formula & symmetry & case & expt. & functional & remark & result \\
\hline
Sc$_4$Mo$_5$C$_9$ & C2/m & - & - & r²SCAN & - & magnetic moment 0.00 μB per atom \\
beryllium orthovanadate & P-4 & temperature: 300 & - & Boltzmann equation in the hybrid HSE06 & - & mean lattice thermal conductivity at 300 K by the Boltzmann equation in HSE06 18.56 W/(m K); lattice thermal conductivity in HSE06 at 300 K in the worst direction 18.5 W/(m K); ratio of the best direction's lattice thermal conductivity to the worst's at 300 K by the Boltzmann equation in HSE06 1.00; mean width of the phonons, as a share of their frequency, at 300 K by the Boltzmann equation in HSE06 0.84 %; share of the lattice thermal conductivity that is tunnelling between modes at 300 K by the Boltzmann equation in HSE06 1.34 % \\
Sc8O5N & Pmmm & - & - & r²SCAN & - & density 4.18 g/cm³; energy above competing phases 45 meV/atom; states at Fermi level 0.41 per eV per atom \\
MoZnGa₂ & I4/mmm & - & - & r²SCAN & - & phonon-limited resistivity at 300 K along the best direction in r2SCAN 10.84 μΩ cm; ratio of the highest to the lowest resistivity by direction in r2SCAN 1.40; phonon-limited resistivity at 77 K by Ziman's formula in r2SCAN 1.44 μΩ cm; rise of the phonon-limited resistivity with temperature at 300 K in r2SCAN 0.387 % per K; Drude lifetime of the electrons at 300 K in r2SCAN 78.9 fs; plasma energy in r2SCAN 2.15 eV \\
CsMoOBr$_3$F$_2$ & P-1 & (4-10) surface plane & - & r2SCAN+rVV10 & perhaps lowered by a distortion & surface energy 0.14 J/m² \\
NiIr$_7$Si$_8$ & Pm & - & - & r²SCAN & - & bulk modulus 223 GPa \\
AgCuSb$_2$Se$_4$ & P2$_1$/m & - & - & an optimally tuned hybrid with spin-orbit coupling & - & calculated band gap 1.16 eV \\
HfTa$_4$Fe$_6$Sb$_5$ & I-4 & - & - & r²SCAN & - & bulk modulus 178 GPa \\
lead monoselenide & I4$_1$/amd & carriers: electrons & - & HSE06 & - & electron mass in HSE06, in the lightest direction 0.17 mₑ; electron mass in HSE06, in the heaviest direction 1.06 mₑ; assured density-of-states mass of the electrons in HSE06 0.61 mₑ; complexity factor of the electrons in HSE06 4.3; assured complexity factor of the electrons in HSE06 4.3; least vertical distance from the electrons' band to the next, near its edge, in HSE06 0.07 eV \\
ordered ZnZr$_{0.75}$Ti$_{0.25}$N$_2$ & P3m1 & - & - & r²SCAN & - & shear modulus 81 GPa; Young's modulus 213 GPa \\
Ag$_4$AsSe$_4$Cl & I-4 & - & - & r²SCAN & - & volume 24.5 Å³ per atom \\
NaLi2In3Se3S3 & Cm & - & - & r2SCAN+rVV10 & - & shear modulus 33 GPa; Young's modulus 80 GPa \\
MoTeSe & P6$_3$mc & - & - & HSE06 & - & calculated band gap 1.10 eV \\
Sr3NiO4 & I4/mmm & - & - & r2SCAN+rVV10 & - & magnetic moment 0.00 μB per atom \\
CuBe$_3$BS$_5$ & C222$_1$ & - & - & r²SCAN & - & density 3.04 g/cm³; energy above competing phases 13 meV/atom; cohesive energy 4.52 eV/atom \\
TmCuMgS$_3$ & R3m & - & - & r2SCAN+rVV10 & - & shear modulus 30 GPa; Young's modulus 79 GPa \\
scandium monoselenide & P6$_3$/mmc & - & - & phonons alone in PBEsol, at 300 K & - & mean free path of electrons at 300 K 6.4 nm \\
AlHfMo$_3$O$_8$ & P6$_3$mc & (11-22) surface plane & - & r2SCAN+U & may be polar & surface energy 1.70 J/m² \\
LiCuO2 & P21/c & - & - & HSE06 & - & highest vibration at Γ, without the longitudinal shift, in HSE06 654 cm⁻¹; scattering efficiency of the strongest Raman line above 50 cm⁻¹ in HSE06 1254.9 10⁻⁹ per cm and steradian; scattering efficiency of all the Raman lines above 50 cm⁻¹, longitudinal ones aside, in HSE06 2453.4 10⁻⁹ per cm and steradian; share of the strongest Raman line in the spectrum's area, in HSE06 51 %; frequency of the strongest Raman line in HSE06 582 cm⁻¹ \\
BaSnGeSbAs & Pmm2 & - & - & HSE06 & - & formation energy -0.51 eV per atom \\
AcVO$_4$ & P2$_1$/c & - & - & r²SCAN & - & volume 14.7 Å³ per atom \\
Al$_2$Si$_7$C$_7$N$_2$ & Pmn2$_1$ & - & - & HSE06 with spin-orbit coupling where it matters, at 300 K & - & density-of-states mass of the electrons in HSE06 0.59 mₑ \\
W$_7$N & Amm2 & - & - & r²SCAN & - & shear modulus 165 GPa; Young's modulus 424 GPa \\
CaAlO(BO$_3$) & Cccm & - & - & r²SCAN & - & electronic permittivity 2.55; lowest optical vibration at Γ -80 cm⁻¹; highest vibration at Γ, with the longitudinal shift 1395 cm⁻¹ \\
beta-gallium sesquiselenide & - & - & bulk modulus 51 GPa (powder, high-pressure X-ray diffraction) & r2SCAN+rVV10 & - & bulk modulus 38 GPa \\
NaGa$_3$N$_3$H & P3m1 & - & - & r²SCAN & - & lattice thermal conductivity in its best direction at 300 K by the Boltzmann equation in r2SCAN 42.51 W/(m K) \\
AgCuO2 & I41/a & temperature: 600, bands: hse06, carriers: holes, doping: 19 & - & AMSET without the carriers' screening of phonons (r2SCAN's bands fitted to HSE06's, with spin-orbit coupling) & - & share of polar phonons in the pure crystal's scattering of holes at 600 K 65 %; rate at which polar phonons scatter holes in the pure crystal at 600 K 37.3 per ps; conductivity with 10¹⁹ holes per cm³ at 600 K by AMSET 24 S/cm; Seebeck coefficient with 10¹⁹ holes per cm³ at 600 K by AMSET 587 μV/K \\
CuHf$_4$S$_8$ & F-43m & - & - & r2SCAN+rVV10 & - & contrast of the reflectance between polarisations at 555 nm 0 points \\
Zr$_2$SnO$_2$ & I4/mmm & - & - & r²SCAN & - & bulk modulus 141 GPa \\
BeGa2O4 & Pnma & (201) surface & - & r²SCAN & - & surface energy 1.62 J/m² \\
HfSnS$_3$ & R-3 & (0001) surface plane & - & r²SCAN & - & ionization energy 4.85 eV \\
Li$_3$BC$_2$ & Cm & - & - & vdW-DF-cx & - & volume 9.6 Å³ per atom \\